At the BEEF-vdW level, rhombohedral WCo3 (space group R-3m) shows a density of states within about 0.4 eV of the Fermi level of 0.816 states/eV per atom, a spin polarisation near the Fermi level of -9.70 % and a largest spin moment on one atom of 0.442 μB.
At the hybrid DFT (HSE06) level, tetragonal Gd2Au2In (space group P4/mbm) shows a density of states within about 0.2 eV of the Fermi level of 0.423 states/eV per atom and a largest spin moment on one atom of 7.189 μB.
At the DFT (r2SCAN) level, tetragonal La2TiZnAs2O2 (space group P-4m2) (uniaxial strain ε = +1.5% along [100]) shows a density of states within about 0.2 eV of the Fermi level of 0.489 states/eV per atom, an energy relative to the unstrained cell of 1.775 meV/atom and a uniaxial stress, positive in tension of 1.930 GPa.
At the DFT (r2SCAN) level, CdSe (space group P42/mnm) (+1.5% biaxial strain in the (100) plane) shows a volume of 29.7 Å³ per atom. Experimentally, unstrained CdSe (P63mc) has a volume of 28.05 Å³/atom (diffraction).
According to LDA (VWN), MnCdS2 (space group P-4m2) (remark: not the ground state) has a magnetic moment of 1.25 μB per atom.
According to DFT (r2SCAN), trigonal Mg4ZnHgAs4 (space group P3m1) (uniaxial strain ε = -1.5% along [0001]) has a median energy of the optical transitions of 3.565 eV, an energy relative to the unstrained cell of 1.474 meV/atom and a uniaxial stress, positive in tension of -1.454 GPa.
At the PET-OMAD-S (machine-learned potential) level, tetragonal ScHfP (space group P4/nmm) shows a bulk modulus of 115 GPa.
According to vdW-DF3-opt2, trigonal Pt2ZnGe2 (space group P-3m1) (P = 8 GPa) has a density of states within about 0.2 eV of the Fermi level of 0.437 states/eV per atom.
According to DFT (PBEsol), monoclinic Ag2HfSe3 (space group C2/m) (P = 1 GPa) has a hole mass (harmonic mean over directions) of 0.637 m_e.
At the r2SCAN+D3(BJ) level, trigonal MoW3S7Te (space group P3m1) shows an electron effective mass of 0.42 electron masses.
According to DFT (PBEsol), tetragonal CsNaBr2 (space group P4/nmm) ((001) in-plane biaxial strain of +1.5%, no out-of-plane cell relaxation) (remark: doubtful) has a hole mass (harmonic mean over directions) of 1.325 m_e.
According to hybrid DFT (HSE06), monoclinic CaGa2SiO6 (space group Cc) has a volume of 11.3 Å³ per atom.